Benchmark for tetragonal BaTiO3 (P4mm)

Lattice constant a. Calculations give 3.966 Å with vdW-DF-cx, 3.932 Å with LDA, 3.973 Å with PBE+D3, 3.951 Å with HSE06, 3.946 Å with r2SCAN0, 3.988 Å with optB88-vdW, 3.951 Å with PBE0, 3.966 Å with SCAN, 3.967 Å with r2SCAN+D4, 3.962 Å with PBEsol, 3.993 Å with BEEF-vdW, 3.973 Å with r²SCAN, 3.979 Å with rev-vdW-DF2 and 3.965 Å with r2SCAN+D3. In the lab it is 3.989 Å (tetragonal perovskite type), 3.995 Å (tetragonal perovskite, powder, XRD Rietveld refinement) and 3.994 Å (tetragonal perovskite, XRD).

Volume. Calculations give 13.03 Å³/atom with rSCAN, 12.89 Å³/atom with PBE0, 13.44 Å³/atom with MACE-MPA-0 (machine-learned potential), 12.78 Å³/atom with AM05, 12.75 Å³/atom with PBEsol, 13.34 Å³/atom with rVV10, 13.44 Å³/atom with PBE, 12.93 Å³/atom with PBE+D3, 12.9 Å³/atom with HSE06, 12.76 Å³/atom with vdW-DF3-opt1, 14.02 Å³/atom with RPBE+U, 12.98 Å³/atom with r²SCAN, 12.35 Å³/atom with LDA and 13.96 Å³/atom with RPBE. Experiment gives 12.81 Å³/atom (298 K, diffraction), 12.85 Å³/atom (diffraction), 12.86 Å³/atom (diffraction) and 12.86 Å³/atom (diffraction).

Band gap. Calculations give 2.24 eV with r2SCAN+D3(BJ)-ATM, 3.51 eV with GW (G₀W₀@r2SCAN), 2.20 eV with SCAN, 2.78 eV with mBJ, 3.52 eV with G0W0 with spin-orbit coupling, 3.32 eV with GW (G₀W₀@PBE), 1.82 eV with PBE, 1.77 eV with LDA, 2.23 eV with r²SCAN, 3.42 eV with GW (G₀W₀@PBEsol), 1.82 eV with PBEsol, 4.28 eV with DD-RSH-CAM with spin-orbit coupling, on the r2SCAN structure, 3.34 eV with DD-PBE0 and 3.30 eV with HSE06. In the lab it is 3.1 eV (bulk), 3.25 eV, 3.2 eV and 3.3 eV (perovskite, approximate).

Polarization. Calculations give 40 μC/cm² with r²SCAN. In the lab it is 26 μC/cm² (spontaneous polarisation, tetragonal perovskite, approximate).

Poisson's ratio. Calculations give 0.225 with HSE06+D3. Measurements give 0.31 (ceramic, density 5.5 g/cm3) and 0.34 (296 K).

Formation energy. Calculations give -3.506 eV/atom with LDA, -3.225 eV/atom with PBEsol, -3.19 eV/atom with PBE+D3, -3.455 eV/atom with r2SCAN+D3, -3.349 eV/atom with HSE06+D3, -3.254 eV/atom with PBE0, -3.46 eV/atom with r2SCAN0, -3.352 eV/atom with rVV10, -3.139 eV/atom with SevenNet-0 (machine-learned potential), -3.444 eV/atom with vdW-DF2, -3.095 eV/atom with PBE, -3.359 eV/atom with optB86b-vdW, -3.206 eV/atom with SOGGA and -3.225 eV/atom with HSE06. Experiment gives -1659.8 kJ/mol, or -3.4405 eV/atom (formation enthalpy, 298 K), -1660 kJ/mol, or -3.441 eV/atom (formation enthalpy, 298 K, Barin's thermochemical tables) and -1641 kJ/mol, or -3.402 eV/atom (formation enthalpy, tetragonal).

Density. Calculations give 6.235 g/cm³ with LDA, 6.072 g/cm³ with PBEsol, 6.05 g/cm³ with r2SCAN+rVV10, 6 g/cm³ with HSE06, 6 g/cm³ with r2SCANh, 5.97 g/cm³ with r²SCAN and 5.762 g/cm³ with PBE. In the lab it is 6.02 g/cm³ (tetragonal, calculated from crystal structure).

Electron mass. Calculations give 0.802 m_e with GLLB-SC, 0.59 m_e with vdW-DF-cx, 0.609 m_e with rev-vdW-DF2, 0.68 m_e with HSE06 with spin-orbit coupling where it matters, over all directions, 0.601 m_e with AM05, 0.595 m_e with PBEsol, 0.675 m_e with r²SCAN, 0.655 m_e with PBE, 0.565 m_e with PBE+SOC, 0.681 m_e with MS2, 0.724 m_e with LAK, 0.668 m_e with r2SCAN+SOC, 0.559 m_e with LDA and 0.618 m_e with PW91. In the lab it is 6.5 m_e.

Direct gap. Calculations give 3.72 eV with HSE06 with spin-orbit coupling, on the r2SCAN structure, 2.22 eV with PBEsol, 3.15 eV with mBJ, 3.72 eV with GW (G₀W₀@PBE), 6.78 eV with CAM-B3LYP, on the r2SCAN structure, 3.77 eV with HSE06, on the r2SCAN structure, 3.74 eV with HSE06, 3.81 eV with GW (G₀W₀@PBEsol), 4.09 eV with GLLB-SC, 4.00 eV with GW (G₀W₀@r2SCAN), 3.81 eV with GW (G₀W₀@LDA), 4.47 eV with PBE0, 2.11 eV with LDA and 2.29 eV with LDA (VWN). Measurements give 3.05 eV (smallest direct gap, tetragonal, single crystal, 298 K, from k^2 extrapolation, optical absorption edge) and 3.13 eV (smallest direct gap, tetragonal, single crystal, 298 K, from k^2 extrapolation, optical absorption edge).

Bulk modulus. Calculations give 148 GPa with HSE06+D3, 115 GPa with r²SCAN and 138 GPa with HSE06+D3, Reuss's bound, as under hydrostatic pressure. In the lab it is 162 GPa, 156 GPa, 168 GPa (tetragonal, single crystal, 298 K, Reuss value from single-crystal elastic constants) and 124.6 GPa (tetragonal perovskite, 290 K, high-pressure neutron powder diffraction).